Simulation summary

At the PET-OMat-S (machine-learned potential) level, Zn3STe2 (P1) shows a Voigt–Reuss–Hill shear modulus of 26.72 GPa, an E_Hill of 68.33 GPa, a polycrystalline Poisson's ratio ν (Hill average) of 0.279, a polycrystalline P-wave velocity of 3.926 km/s, a transverse acoustic velocity v_T in polycrystalline form of 2.174 km/s and a Debye temperature from elastic wave velocities of 251.2 K.
According to r2SCAN+rVV10, benzene (Pbca) (ε_biax = +0.75% in the (010) plane) has an average volume per atom of 9.3 Å3/atom. As measured, unstrained C6H6 (Pbca) has a volume of 10.30 Å³/atom (150 K, diffraction).
According to r2SCAN+rVV10, C18H4F4N4S4 (P-1) (at 1 GPa) (remark: doubtful) has an electron effective mass m* of 1.64 mₑ.
According to GGA-PBEsol, scandium niobate (I4_1/a) has a relative energy vs. the P-4m2 polymorph of -87.35 meV atom⁻¹.
According to GGA-PBEsol, MnSTe (P-6m2) (remark: not the ground state) has a density of electronic states g(E) within roughly 0.2 eV on either side of the Fermi level of 0.398 states/eV per atom, a DOS spin polarization near E_F of 47.68 % and a largest atomic spin magnetic moment of 3.797 Bohr magnetons.
At the r²SCAN level, GaAlAu10Mg2 (P-4m2) shows a calculated band-gap energy of 0.00 eV.
At the r²SCAN level, Al2Hg2FeMn3 (Fmmm) shows a density of electronic states g(E) within roughly 0.2 eV on either side of the Fermi level of 0.512 states/eV per atom, a DOS spin polarization near E_F of -40.38 % and a largest atomic spin magnetic moment of 3.938 Bohr magnetons.
According to MACE-MPA-0 (machine-learned potential), Ni5PtCo (R3m) has a ΔE_f of 0.04 eV atom⁻¹.
At the optB88-vdW level, HfPb (Cmcm) shows a density of electronic states g(E) within roughly 0.4 eV on either side of the Fermi level of 0.592 states/eV per atom and a maximum zone-centre phonon frequency ω_max of the modelled cell of 143.3 1/cm.
At the evGW@r2SCAN level, HgBa2As2 (Cmc2_1) (ε_biax = -2.4% in the (001) plane) shows a calculated direct band gap of 0.470 eV.
At the LDA level, SnGaFe4Os2 (Amm2) (ε_biax = -1.2% in the (010) plane) shows a net magnetization of 1.07 Bohr magnetons per atom.
At the r²SCAN level, Pd4NdCa3 (P4/mmm) shows a density of electronic states g(E) within roughly 0.2 eV on either side of the Fermi level of 0.629 states/eV per atom, a DOS spin polarization near E_F of 51.65 % and a largest atomic spin magnetic moment of 2.878 Bohr magnetons.
According to r²SCAN, In5N2Sb3 (Imm2) (in the unit cell of In5N2As3) has a mean NN distance of 2.355 angstrom and an average distance from the Sb site to its 4 nearest neighbors of 2.707 angstrom.
At the GW (G0W0 from PBEsol) level, copper(I) hydride (P6_3mc) shows a calculated direct band gap of 1.754 eV.
At the r2SCAN+D3(BJ) level, C4F6 (R-3m) (ε_biax = +1% in the (0001) plane) shows a ΔE vs. the undeformed cell of 0.134 meV atom⁻¹ and a ⟨σ_∥⟩ (tension positive) of 0.154 GPa.
At the r²SCAN level, PbB2Se4 (I422) shows a ΔE_f of -0.31 eV atom⁻¹.
At the WC level, AlInNb4C2 (P-6m2) (in the unit cell of V4InAlC2) shows a density of electronic states g(E) within roughly 0.2 eV on either side of the Fermi level of 0.359 states/eV per atom.
At the HSE level, chalcopyrite zinc silicon arsenide (+3.6% strain along [001], no Poisson relaxation) shows a calculated direct band gap of 1.799 eV, a direction-averaged hole mass m_h (harmonic mean) of 0.185 mₑ, a ΔE vs. the undeformed cell of 9.582 meV atom⁻¹ and a σ (uniaxial, tension positive) of 4.095 GPa. Experiment gives unstrained ZnSiAs2 (chalcopyrite, I-42d) a smallest direct gap of 2.13 eV (298 K).
At the GGA-PBEsol level, Li2CN2 (I4/mmm) shows a lowest q = 0 optical phonon frequency ν_opt (minus sign if imaginary) of 287.6 1/cm, a mean clamped-ion dielectric constant of 2.760, a n_∞ (orientational average) of 1.661 and a linear birefringence (e-ray index minus o-ray index) of 0.453.
At the SevenNet-l3i5 (machine-learned potential) level, Ru2Ni2Ti2ZrHf (P-4m2) shows a ΔE_f of -0.53 eV atom⁻¹.
According to SevenNet-l3i5 (machine-learned potential), SnBePb2Te4 (P2/m) (remark: without LO-TO splitting) has a top zone-centre optical mode of 126 1/cm.
According to r2SCAN+D3(BJ), tungsten dioxide (C2/c) has a ΔE_f of -1.93 eV atom⁻¹. Measurements on WO2 (P21/c) find a formation enthalpy of -589.5 kJ/mol (298.15 K).
At the GGA-PBEsol level, UCo4B (P6/mmm) (remark: doubtful) shows a density of electronic states g(E) within roughly 0.4 eV on either side of the Fermi level of 1.219 states/eV per atom, a DOS spin polarization near E_F of -32.05 % and a largest atomic spin magnetic moment of 1.104 Bohr magnetons.
According to optPBE-vdW, Ni4PdCo2Ru (P-4m2) has a density of electronic states g(E) within roughly 0.2 eV on either side of the Fermi level of 1.515 states/eV per atom, a DOS spin polarization near E_F of -25.92 % and a largest atomic spin magnetic moment of 1.363 Bohr magnetons.
At the HSE level, zinc telluride (Pnma) shows a calculated direct band gap of 2.398 eV. In the lab, ZnTe (F-43m) shows a band gap of 2.39 eV (2 K).
According to r²SCAN, CuLiPb2S2F2 (P-4m2) (ε_biax = -1.2% in the (001) plane) has a calculated direct band gap of 1.542 eV.
According to vdW-DF-C09, CaHg2Ge (Fm-3m) has an average volume per atom of 21.8 Å3/atom.
At the GGA-PBEsol level, wurtzite zinc(II) sulfide shows an average volume per atom of 19.2 Å3/atom. When it is measured, the volume is 19.81 Å³/atom (diffraction).
At the MACE-MPA-0 (machine-learned potential) level, PbGeTe6 (P4/mmm) (+2.4% biaxial strain in the (110) plane) shows an average volume per atom of 33.0 Å3/atom.
At the r²SCAN level, molybdenum diarsenide (Cmc2_1) (P = 12 GPa) shows a calculated band-gap energy of 0.00 eV. Experiment gives MoAs2 (C2/m) at ambient pressure a band gap of 0 eV (a metal, no gap).
At the SevenNet-0 (machine-learned potential) level, Cr4TaTi (F-43m) shows a polycrystalline P-wave velocity of 5.565 km/s, a transverse acoustic velocity v_T in polycrystalline form of 1.975 km/s and a Debye temperature from elastic wave velocities of 279.2 K.
According to PET-MAD-S 1.6 (machine-learned potential), Ni2Cu2Al3 (I4mm) (-1.2% biaxial strain in the (001) plane) has an average volume per atom of 11.9 Å3/atom.